DFT results

crystal; space group; case; functional; mean atomic volume [Å³ per atom]; lab value
orthorhombic thallium lead iodide; No. 63; -; r2SCAN+rVV10; 40.6; volume 40.81 Å³/atom (diffraction)
trigonal Cs2Pd2Pt; No. 156; -; r2SCAN meta-GGA; 41.4; -
monoclinic MgPt8Ag; No. 6; -; DFT (PBE); 15.8; -
MgZr; Pm-3m; -; r2SCAN meta-GGA; 21.8; -
orthorhombic Ta3BS; No. 63; -; r2SCAN+rVV10; 14.6; -
Ca2DySi3; Cmcm; -; r2SCAN meta-GGA; 22.8; -
C11b molybdenum digermanide; -; -; r2SCAN meta-GGA; 15.1; MoGe2 (Pnma): volume 15.65 Å³/atom (diffraction)
tetragonal Ti2Rh; No. 139; -; DFT (PBE); 15.4; -
cubic platinum(II,IV) oxide; No. 223; -; r2SCAN+rVV10; 12.4; -
monoclinic lithium orthotantalate; No. 12; -; r2SCAN+rVV10; 9.1; Li3TaO4 (C2/c): volume 9.39 Å³/atom (diffraction)
tetragonal BaCuN; No. 131; -; r2SCAN meta-GGA; 19.5; BaCuN (C2/c): volume 20.67 Å³/atom (diffraction)
orthorhombic LaMg2Ni; No. 63; -; r2SCAN meta-GGA; 22.3; volume 22.75 Å³/atom (diffraction)
monoclinic Bi2NF3; No. 5; spin-unpolarized; r2SCAN+rVV10; 16.0; -
MgZnO2; P3m1; -; r2SCAN meta-GGA; 11.8; -
NiPd2As2; Ibam; no spin; r2SCAN meta-GGA; 15.3; -
trigonal HfBrCl; No. 156; -; r2SCAN+rVV10; 22.4; -